Simulation summary

Hg4 Pb1 S5 (Imm2), (100) biaxial strain, ε = -2% by LDA → mean atomic volume 25.0 Å^3/atom
MgSc2Al (Fm-3m) by MACE-MPA-0 (machine-learned potential) → mean atomic volume 21.1 Å^3/atom
ordered PbZr0.5Ti0.5O3 (I4mm) by LDA → cell parameter a 5.629 Å, unit-cell edge length c 8.190 Å, ρ 8.311 g/cc, avg. NN distance r_NN 2.041 Å
ordered Ta0.5Nb0.5O2 (Cmmm) by MACE-MPA-0 (machine-learned potential) → mean atomic volume 12.1 Å^3/atom
BN (boron nitride) (P63/mmc), relaxed from the NiAs structure type by GFN1-xTB (tight binding) → mean atomic volume 5.6 Å^3/atom [lab value: BN (F-43m): volume = 5.91 Å³/atom (diffraction)]
HgSWO6 (P-421m) by r2SCAN+rVV10 → calculated band gap E_g 1.94 eV
ordered InP0.8As0.2 (R3m) by PBE → mean atomic volume 27.1 Å^3/atom
Ga1 N2 Y1 (P3m1) by PBE → lowest Γ-point phonon frequency excluding acoustic modes (imaginary reported as negative) 118.3 cm⁻¹
Nb1 O4 Ti1 (Cmmm) by LDA → density of states within about 0.2 eV of the Fermi energy 0.555 states/eV per atom
Ru2Si5 (P4/mmm) by MACE-MPA-0 (machine-learned potential) (remark: without LO-TO splitting) → ω_max(Γ) 472 cm⁻¹
Ag1 Cu5 Sn2 (Pmm2), (001) biaxial strain, ε = +1.6% by PBEsol (remark: doubtful: the k-mesh, or the interpolation on it, may be too coarse) → E_strained − E_unstrained 3.445 meV/atom
Be1 S1 Te1 Zn1 (Cm) by r2SCAN → calculated band gap E_g 2.12 eV
ZrWTe8 (P422), +1.6% uniaxial strain along [110] by PBEsol → cell parameter a 6.518 Å, unit-cell edge length c 6.861 Å, ρ 7.385 g/cc, avg. NN distance r_NN 2.842 Å, shortest W–neighbor distance in the first coordination shell 2.830 Å, distance from tungsten to the furthest atom in its first coordination sphere 2.833 Å
InCuSn2 (Pmma) by PBEsol → mean atomic volume 23.3 Å^3/atom
tetragonal PbTiO3 (P4mm), -0.8% uniaxial strain along [001] by PBE → mean atomic volume 14.0 Å^3/atom [lab value: unstrained PbTiO3 (P4mm): volume = 12.66 Å³/atom (90 K, diffraction)]
Co1 Pd1 (Pm), shear strain of +6.75% between the [001] and [010] directions by PBEsol → avg. NN distance r_NN 2.491 Å, shortest Co–neighbor distance in the first coordination shell 2.418 Å, distance from cobalt to the furthest atom in its first coordination sphere 2.818 Å
tetragonal rutile vanadium dioxide, uniaxially strained by +2% along [001], zero transverse strain by LDA → net magnetization 0.30 μB per atom
wurtzite ZnSe (P63mc), +1% uniaxial strain along [0001] by PBEsol (remark: without LO-TO splitting) → ω_max(Γ) 212 cm⁻¹ [lab value: unstrained ZnSe (zincblende, F-43m): highest zone-centre phonon = 207 cm⁻¹ (Raman scattering)]
TiSi2O6 (C2), at 2.5 GPa by mBJ → calculated band gap E_g 5.16 eV
As1 B2 Sb1 (P3m1), (0001) biaxial strain, ε = -0.8% by PBEsol (remark: without LO-TO splitting) → ω_max(Γ) 678 cm⁻¹
MoSe2, sheet, +2.4% uniaxial strain in its plane, at right angles to a shortest lattice vector by LDA → orientationally averaged effective hole mass (harmonic average) 0.623 mₑ, E_strained − E_unstrained 6.090 meV/atom, σ_2D (uniaxial, tensile positive) 2.601 N/m
AlGa3N2AsP (Cm) by PBE → density of states within about 0.2 eV of the Fermi energy 0.024 states/eV per atom
rhombohedral LaAlO3 (R-3c), +2% biaxial strain in the (0001) plane, other dimensions held by r2SCAN0 → calculated lowest direct band-gap energy E_dir 6.759 eV [lab value: unstrained LaAlO3 (R-3c): band gap = 5.6 eV (single crystal, optical measurement)]
C1 Ge3 Si1 (R3m), under uniaxial strain of -1% in the [0001] direction by PBEsol → E_strained − E_unstrained 1.231 meV/atom, uniaxial stress (tension positive) -2.132 GPa
Al2 B2 W1 (Imm2), using the CrAl2B2 cell parameters by PBEsol (remark: doubtful) → density of states within about 0.2 eV of the Fermi energy 0.094 states/eV per atom
ordered Sn0.0625Si0.4375Ge0.5 (Pm), (100)-plane biaxial strain: +2%, cell clamped out of plane by PBEsol → avg. NN distance r_NN 2.433 Å, shortest Si–neighbor distance in the first coordination shell 2.375 Å, distance from silicon to the furthest atom in its first coordination sphere 2.487 Å
O3 Pb1 Pd2 (Cmmm), under an applied pressure of 8 GPa by SCAN → calculated band gap E_g 0.00 eV
Cu2MgSnS4 (I-4), +1% biaxial strain in the (001) plane by PBE → mean atomic volume 21.3 Å^3/atom
Al1 Fe2 Nb1 (Fm-3m), using the VFe2Al cell parameters by PBE (remark: without LO-TO splitting) → ω_max(Γ) 394 cm⁻¹
Al2PSb (P3m1), on the lattice of Al2AsSb by LDA → lowest Γ-point phonon frequency excluding acoustic modes (imaginary reported as negative) 75.21 cm⁻¹
ordered Na0.5Li0.5NbO3 (R3), shear strain of +1.5% between the [0001] and [1-100] directions by PBE → conduction-band effective mass 1.20 mₑ
Ag4 Co1 O3 (Cc) by r2SCAN → net magnetization 0.38 μB per atom